Calculated properties

formula; space group; system; functional; remark; result; lab value
rhombohedral Na8Bi3Nb5O24; R3, rhombohedral; -; HSE06; -; calculated energy gap 3.24 eV; -
Li4Ca3Si2N6; C2/m; -; an estimate of Ce³⁺'s light (r²SCAN+U ΔSCF and a learned potential's force constants); -; "predicted Stokes shift ΔS of the Ce³⁺ activator 0.30 eV; est. emission FWHM per band (Ce³⁺ doublet, 300 K) 232 meV"; -
monoclinic Cu2Ni2Mo3O12; C2/c, monoclinic; -; r²SCAN+U; -; mass per unit volume 4.73 g/cm3; -
trigonal Hf2Zr3N4; P-3m1, trigonal; (10-13) slab; RPBE; -; RPBE adsorption energy of H -1.27 eV; -
Ni8HgCdZn5Al2; I4mm; -; r²SCAN; -; magnetic moment per atom 0.00 μB/atom; -
triclinic Ag32N15S8O16F; P1, triclinic; -; r²SCANh; -; formation energy -0.06 eV/atom; -
rhombohedral LiPrCo26Ni14Al4B12; R3m, rhombohedral; -; r²SCAN; -; "mass per unit volume 7.88 g/cm3; E_compound − E_competing phases 43 meV/atom; density of states at the Fermi level 0.62 per eV per atom"; -
Ti4Al2Po; P4/nmm; -; r²SCAN; -; "mass per unit volume 5.87 g/cm3; E_compound − E_competing phases 101 meV/atom; cohesive energy 4.35 eV/atom; density of states at the Fermi level 0.56 per eV per atom"; -
Ca7BeNb8F48; R3m; -; r²SCAN; -; "mass per unit volume 2.69 g/cm3; E_compound − E_competing phases 55 meV/atom; cohesive energy 5.31 eV/atom"; -
orthorhombic Al2SnSe4; Cccm, orthorhombic; -; GGA-PBEsol; -; magnetic moment per atom 0.00 μB/atom; -
cubic Cs3BiSe3; P213, cubic; (111) slab; r²SCAN+rVV10; -; surface energy per unit area 0.29 J/m²; -
rhombohedral LiNbO2; R3m, rhombohedral; -; r²SCAN; -; average volume per atom 9.6 Å³ per atom; LiNbO2 (P63/mmc): volume 9.66 Å³/atom (diffraction)
trigonal SiC; P3, trigonal; -; r²SCAN; -; average volume per atom 10.5 Å³ per atom; SiC (24-layer polytype, R3m): volume 10.37 Å³/atom (diffraction)
trigonal Hf2Ti7N9; P-31m, trigonal; ISPIN = 1; r²SCAN; -; "mass per unit volume 7.55 g/cm3; cohesive energy 6.83 eV/atom; density of states at the Fermi level 0.362 per eV per atom"; -
hexagonal MnSe; P63mc, hexagonal; -; r²SCAN+rVV10; -; "mass per unit volume 4.51 g/cm3; E_compound − E_competing phases 25 meV/atom; cohesive energy 3.98 eV/atom"; MnSe (Fm-3m): density 5.55 g/cm³ (288 K), cohesive energy 680 kJ/mol (heats of formation)
monoclinic Tl2WO4; C2/m, monoclinic; (001) slab; r²SCAN+rVV10; perhaps lowered by a distortion; surface energy per unit area 0.27 J/m²; -
tetragonal TiSiS; P4/nmm, tetragonal; -; GGA-PBEsol; -; "modulus of elasticity in shear 104 GPa; E-modulus 252 GPa"; -
trigonal Ir9HgSn8Te2; P-3m1, trigonal; -; r²SCAN; -; "mass per unit volume 12.20 g/cm3; cohesive energy 4.98 eV/atom; density of states at the Fermi level 0.418 per eV per atom"; -
tetragonal VSbO5; P41212, tetragonal; -; r²SCAN+U+rVV10; -; "mass per unit volume 3.90 g/cm3; E_compound − E_competing phases -10 meV/atom"; -
Bi2S3; R-3m; -; HSE06+D3; -; "calculated Eg (direct) 1.52 eV; calculated Eg^SOC 0.81 eV; mass per unit volume 6.33 g/cm3; E_compound − E_competing phases 82 meV/atom"; "Bi2S3 (Pnma): smallest direct gap 1.7 eV (electrodeposited film); Bi2S3 (bismuthinite, Pnma): density 6.78 g/cm³; Bi2S3 (orthorhombic, Pnma): band gap 1.3 eV"
triclinic Ca2PtHfSi2O10; P-1, triclinic; -; r²SCAN; -; magnetic moment per atom 0.00 μB/atom; -
hexagonal Fe3Sb; P63/mmc, hexagonal; -; r²SCAN; -; average volume per atom 14.4 Å³ per atom; -
tetragonal ordered PbZr0.75Ti0.25O3; I4mm, tetragonal; (101) slab; r²SCAN; -; surface energy per unit area 1.01 J/m²; -
monoclinic BaIn2O4; P21/c, monoclinic; -; HSE06; -; calculated energy gap 2.80 eV; band gap 2.8 eV (monoclinic, powder, diffuse reflectance)